Measurements on ZrAl3 (I4/mmm) find a = 4.01, c = 17.3 Å (D0_23). According to revPBE, D023 zirconium trialuminide (I4/mmm) has a cell length a of 4.035 Å and a lattice parameter c of 17.411 Å.
In experiments on La3CuGeSe7 (P63), the band gap is 2.0 eV (hexagonal, approximate value). At the PBE0 level, La3CuGeSe7 (P63) (on the r2SCAN+rVV10 structure) shows a calculated Eg of 2.81 eV.
According to LAK, niobium tin carbide MAX phase (P63/mmc) has an atomic volume of 16.4 Å^3/atom.
At the PBE+D3 level, calcite-type ferrous carbonate (remark: D3 may have made this false; in its own antiferromagnetic order) shows a total magnetic moment per atom of 0.00 μB per atom.
According to revPBE+D3, SrMg3SiN4 (I41/a) has a ΔEf of -1.10 eV atom⁻¹.
Experimentally, BaIn2O4 (P21/c) has a volume of 14.68 Å³/atom (diffraction). According to r²SCAN, BaIn2O4 (P21/c) has an atomic volume of 14.8 Å^3/atom.
According to HSEsol, Sc2Al (P63/mmc) has an atomic volume of 20.8 Å^3/atom.
According to r2SCAN+U, harmonic, calcite-type ferric borate (remark: with Born charges and ε∞ in PBEsol+U) has an ω_max(Γ) with LO-TO splitting of 1343 1/cm.